PbSnO₃ [Fd3̄m], at a pressure of 6 GPa | DFT (PBEsol) | atomic volume: 14 Å^3/atom [expt.: PbSnO3 (Fd-3m) at ambient pressure: volume = 15.39 Å³/atom (diffraction)]